DFT results

We ran r²SCAN on zinc germanium diarsenide (ZnGeAs₂) [R3m] and found that its atomic volume is 22.8 Å³/atom. Experiment gives ZnGeAs2 (I-42d) a volume of 22.40 Å³/atom (diffraction).

When Ti2MoB6 [P6/mmm] is calculated with HSE06 (remark: doubtful: it includes the strain energy of another functional's geometry), the E_f is -0.89 eV atom⁻¹.